Rb5LiNiSi2O8 in C2/c
functional: r²SCAN+U
average phonon frequency of the Rb atoms: 83 cm^-1
average phonon frequency of the Li atoms: 459 cm^-1
average phonon frequency of the Ni atoms: 260 cm^-1
average phonon frequency of the Si atoms: 577 cm^-1
average phonon frequency of the O atoms: 445 cm^-1

BiGeTe$_3$ in C2/m
functional: r²SCAN+rVV10
mean vibrational frequency: 86 cm^-1
Debye temperature Θ$_D$ based on the mean phonon frequency ⟨ω⟩: 166 K
largest gap in the vibrational density of states (VDOS): 7 cm^-1
zero-point energy: 16.1 meV/atom
heat capacity per unit mass at constant volume and 298 K: 0.185 J/g·K

φ-AgIn$_2$
functional: DFT (r2SCAN)
average phonon frequency of the Ag atoms: 90 cm^-1
average phonon frequency of the In atoms: 75 cm^-1

Mn$_3$Ge in Pmmn
functional: DFT (r2SCAN)
average phonon frequency of the Mn atoms: 179 cm^-1
average phonon frequency of the Ge atoms: 166 cm^-1

telluronevskite (Bi$_3$TeSe$_2$)
functional: r²SCAN+rVV10
average phonon frequency of the Bi atoms: 72 cm^-1
average phonon frequency of the Te atoms: 96 cm^-1
average phonon frequency of the Se atoms: 114 cm^-1

orthorhombic CuGeO$_3$
functional: r²SCAN+rVV10
average phonon frequency of the Cu atoms: 212 cm^-1
average phonon frequency of the Ge atoms: 293 cm^-1
average phonon frequency of the O atoms: 483 cm^-1

PbHfS$_3$ in Pnma
functional: r²SCAN+rVV10
average phonon frequency of the Pb atoms: 61 cm^-1
average phonon frequency of the Hf atoms: 109 cm^-1
average phonon frequency of the S atoms: 242 cm^-1

MgHfO$_3$ in R$\bar{3}$
functional: DFT (r2SCAN)
average phonon frequency of the Mg atoms: 303 cm^-1
average phonon frequency of the Hf atoms: 167 cm^-1
average phonon frequency of the O atoms: 451 cm^-1

Li$_5$Sn$_2$ in R$\bar{3}$m
functional: DFT (r2SCAN)
average phonon frequency of the Li atoms: 284 cm^-1
average phonon frequency of the Sn atoms: 91 cm^-1

HfZr$_2$Pd$_4$Sb$_4$ in I$\bar{4}$2m
functional: DFT (r2SCAN)
average phonon frequency of the Hf atoms: 121 cm^-1
average phonon frequency of the Zr atoms: 173 cm^-1
average phonon frequency of the Pd atoms: 145 cm^-1
average phonon frequency of the Sb atoms: 135 cm^-1

Ag$_2$ZnFeF$_7$ in Imma
functional: r²SCAN+U
average phonon frequency of the Ag atoms: 76 cm^-1
average phonon frequency of the Zn atoms: 189 cm^-1
average phonon frequency of the Fe atoms: 282 cm^-1
average phonon frequency of the F atoms: 267 cm^-1

Cu$_3$(SeO$_3$)$_2$F$_2$ in C2/m
functional: r²SCAN+rVV10
average phonon frequency of the Cu atoms: 202 cm^-1
average phonon frequency of the Se atoms: 248 cm^-1
average phonon frequency of the O atoms: 452 cm^-1
average phonon frequency of the F atoms: 213 cm^-1

ReO2 in Pbcn
functional: DFT (r2SCAN)
mean vibrational frequency: 427 cm^-1
Debye temperature Θ$_D$ based on the mean phonon frequency ⟨ω⟩: 818 K
largest gap in the vibrational density of states (VDOS): 60 cm^-1
zero-point energy: 79.3 meV/atom
heat capacity per unit mass at constant volume and 298 K: 0.240 J/g·K
experimental value: Debye temperature 560 K (by low-temperature heat capacity, on a single crystal)

CeHf$_7$O$_{16}$ in P1
functional: DFT (r2SCAN)
average phonon frequency of the Ce atoms: 179 cm^-1
average phonon frequency of the Hf atoms: 160 cm^-1
average phonon frequency of the O atoms: 452 cm^-1

claudetite (As2O3) in P21/c
functional: r²SCAN+rVV10
average phonon frequency of the As atoms: 233 cm^-1
average phonon frequency of the O atoms: 437 cm^-1

Nd$_2$Fe$_2$O$_3$Se$_2$ in I4/mmm
functional: DFT (r2SCAN)
average phonon frequency of the Nd atoms: 134 cm^-1
average phonon frequency of the Fe atoms: 154 cm^-1
average phonon frequency of the O atoms: 392 cm^-1
average phonon frequency of the Se atoms: 131 cm^-1